| formula | symmetry | case | functional | remark | result | measured |
|---|---|---|---|---|---|---|
| tetragonal Au2 Sc2 Sn1 | P4/mbm | (211) slab | r2SCAN | - | surface energy 1.2 J/m^2 | - |
| Cu2CdSiSeS3 | Cm | (001) surface | r2SCAN | may be polar | surface energy 1.0 J/m^2 | - |
| cuspidine-type Gd4Ga2O9 | - | - | r2SCAN | the magnetic order is undecided | net magnetization 0.0 μ_B/atom | - |
| hexagonal Ga1 Mg7 | P-6m2 | (0001) slab | RPBE | - | H adsorption energy (RPBE) -0.06 eV | - |
| cubic ZrO2 | Fm-3m | - | HSE06 | - | calculated minimum direct band gap 5.38 eV | ZrO2 (monoclinic, P21/c): smallest direct gap 5.3 eV (electron energy loss spectroscopy) |
| tetragonal ordered Mg0.75Zn0.25Te | I-42m | (103) slab | r²SCAN+rVV10 | - | surface energy 0.6 J/m^2 | - |
| monoclinic Ca1 Cr1 La1 Mo1 O6 | Pc | - | HSE06, on the structure from r²SCAN+U, of the electrons alone, at long wavelengths | - | Δn 0.072; index of refraction (n) 2.311 | - |
| monoclinic Hf1 Na2 S3 | C2/m | - | r²SCAN+rVV10 | - | average volume per atom 20 Å³/atom | - |